First-principles data

CsHF2 (R-3m)
functional: r2SCAN+rVV10+SOC
hole effective mass mh* harmonically averaged over directions: 3.486 m_e

ScYRb2SeS3 (Pm)
functional: PBEsol
isotropic aggregate VP: 4.687 km s⁻¹
transverse elastic wave velocity in the polycrystal: 2.729 km s⁻¹
θD^el: 305.2 K

Pd2In3 (P-3m1), +2.4% uniaxial strain along [0001], other dimensions held
functional: r2SCAN+SOC
remark: doubtful
strain-induced change in total energy: 6.173 meV/atom

Nowotny–Juza MgLiAs
functional: r²SCAN
Tr(κL)/3 at 300 K: 11.08 W/mK
average lattice thermal conductivity of the isotopically pure crystal at 300 K: 11.36 W/mK

SnCdCu2STe3 (Cm), P = 1.5 GPa
functional: HSE06
cell volume per atom: 27.2 Å^3/atom

In2Cu2Co2TiZr (P-4m2), +1.6% isotropic strain within the (110) plane
functional: r²SCAN
lowest zone-center optical phonon frequency (negative if imaginary): 65.39 cm^-1

SnSiO4 (I-4)
functional: PET-OMat-S (machine-learned potential)
cell volume per atom: 18.4 Å^3/atom

defect chalcopyrite Ga2MnSe4, -3.6% isotropic strain within the (001) plane
functional: PBEsol
largest local spin magnetic moment μ_spin: 4.137 μ_B
strain-induced change in total energy: 9.812 meV/atom
average in-plane stress (tensile positive): -1.927 GPa
experiment: unstrained Ga2MnSe4 (I-4): ordered moment = 4.8 μB (for Mn, neutron powder diffraction at 4.2 and 3 K)

Pd5Zn (Cmmm)
functional: LDA
computed bandgap energy: 0.00 eV

Ga5PAs4 (R3m)
functional: HISS
computed Eg^dir: 1.956 eV
experiment: Ga5PAs4 (alloy, F-43m): band gap = 1.62 eV (300 K)

CsCl-type PdMn, +2.4% isotropic strain within the (001) plane
functional: SCAN
remark: not the ground state; doubtful
average band velocity magnitude at EF: 7.011 10⁵ m/s

PbMgBr4 (P2/m)
functional: HSE06+D3(BJ)
computed bandgap energy: 3.70 eV

ZrNbAs2 (P63mc)
functional: HSE06
formation enthalpy: -0.94 eV/atom

Zr3IrCu2Zn3 (P-62m)
functional: MACE-MPA-0 (machine-learned potential)
cell volume per atom: 16.6 Å^3/atom

Rh5CoMoGe (Pmmm)
functional: PBEsol
formation enthalpy: -0.25 eV/atom

B2 ScIr (Pm-3m)
functional: r²SCAN
bulk modulus B0: 181 GPa

ScYO4 (Cm), +2% isotropic strain within the (010) plane
functional: PBEsol
cell volume per atom: 11.7 Å^3/atom

NbIr3 (Pm-3m), +2% uniaxial strain along [110]
functional: LDA
density of states N(E) averaged over approximately EF ± 0.2 eV: 0.408 states/eV per atom
average band velocity magnitude at EF: 6.122 10⁵ m/s
strain-induced change in total energy: 10.31 meV/atom
tension-positive uniaxial stress: 10.88 GPa

NbTaHf2Ge2 (Immm), applied [001]–[010] shear of +4.5%
functional: r2SCAN+D3(BJ)-ATM+SOC
computed bandgap energy: 0.00 eV

HfMgN2 (R-3m)
functional: HSE06
computed bandgap energy: 2.22 eV

VInSbF6 (P3), +1% biaxial strain in the (0001) plane
functional: HSE06
total magnetic moment per atom: 0.33 Bohr magnetons per atom

Cs2GeP2 (Ibam), -3.6% biaxial strain in the (100) plane
functional: HSEsol+SOC
computed Eg^dir: 2.274 eV
strain-induced change in total energy: 16.66 meV/atom
average in-plane stress (tensile positive): -2.297 GPa

V3Ag (Cmmm)
functional: HSE06
remark: without LO-TO splitting
highest optical phonon frequency at Γ: 254 cm^-1

MgNaAsO4 (I-4), P = 20 GPa
functional: HSE06
remark: without LO-TO splitting
highest optical phonon frequency at Γ: 924 cm^-1

MgZnGeSiP4 (I-4)
functional: r²SCAN
ρ_calc: 3.191 g/cm³
average nearest-neighbor distance: 2.317 Å
lattice constant a: 5.545 Å
c-axis lattice parameter: 10.64 Å
mean Zn–neighbor distance (4 nearest neighbors): 2.401 Å
mean Mg–neighbor distance (4 nearest neighbors): 2.496 Å

SnCaS2 (P4/mmm)
functional: r²SCAN
remark: without LO-TO splitting
highest optical phonon frequency at Γ: 226 cm^-1

Bi2O2Se (I4/mmm)
functional: HSE06
remark: without LO-TO splitting
highest optical phonon frequency at Γ: 438 cm^-1

AgZnIn (F-43m)
functional: HSE06
density of states N(E) averaged over approximately EF ± 0.2 eV: 0.312 states/eV per atom
average band velocity magnitude at EF: 14.21 10⁵ m/s
Hill shear modulus: 7.48 GPa
E_VRH: 21.51 GPa
C11: 65.12 GPa
C12: 54.82 GPa

SrMg2PtZn (I4mm)
functional: OFR2
density of states N(E) averaged over approximately EF ± 0.2 eV: 0.471 states/eV per atom

Hf2CB (I4_1/amd)
functional: SevenNet-l3i5 (machine-learned potential)
cell volume per atom: 13.2 Å^3/atom

TlSrCsCl6 (P312)
functional: GW (G0W0 from HSE06)
computed Eg^dir: 5.547 eV

PdSi2 (Fm-3m)
functional: r²SCAN
cell volume per atom: 16.0 Å^3/atom